DFT results

ZrMnAl(100) [Cmcm, orthorhombic] | r2SCAN | E_vac − E_F: 4.06 eV
MgAl2Te4 [R-3m, rhombohedral] | r²SCAN+rVV10 | computed band-gap energy: 1.09 eV
Ag2CdSiSe2S2(310) [C2, monoclinic] | r2SCAN | surface energy: 0.38 J m⁻²
SnTe5(110) [P2/m, monoclinic] | r²SCAN+rVV10 | surface energy: 0.32 J m⁻²
CuS [Pbca] | the study of doping limits (r²SCAN+rVV10, against HSE06's band edges) | E_pin(p-type) − E_VBM: -1.22 eV | depth of the n-type pinning level below the bottom of the conduction band: 1.36 eV
Yb2TaN3 [C2/c, monoclinic] | r2SCAN | D_calc: 10.58 g/cm^3 | ΔE vs. competing phases: 153 meV atom⁻¹ | cohesive energy (E_coh): 5.86 eV/atom
Co12Ir23Zn13(0001) [P3m1, trigonal], slab: large | r2SCAN | E_ad of N using r²SCAN: -1.06 eV | E_ad of O using r²SCAN: -0.21 eV | r2SCAN adsorption energy of N relative to that of O: -0.84 eV
wadsleyite (Mg2SiO4) [Imma] | r2SCAN | average volume per atom: 9.6 Å³/atom [lab value: volume 9.62 Å³/atom (diffraction)]
MgNiPt4Zn4 [Pm] | r2SCAN | shear modulus of elasticity: 68 GPa | Young's modulus E: 180 GPa
K2Ba3Hf2O5ClF5 [P4/nmm, tetragonal] | r²SCAN+rVV10, without spin-orbit coupling, averaged at 300 K, over all directions | ⟨m_h*⟩: 1.74 m_0
V2Mo2O7 [P-1, triclinic] | r2SCAN | net magnetization: 0.36 μB per atom
Ba2CeBiO6 [P-1, triclinic] | r2SCAN | D_calc: 7.06 g/cm^3 | ΔE vs. competing phases: 11 meV atom⁻¹ | cohesive energy (E_coh): 5.44 eV/atom